Task: estimate the DFT (LDA) result for NbC (space group Cmcm) (constrained to the NbB lattice).
Answer: calculated energy band gap 0.0 eV
Experiment gives unstrained NbC (Fm-3m) a band gap of 0 eV (a metal, no gap).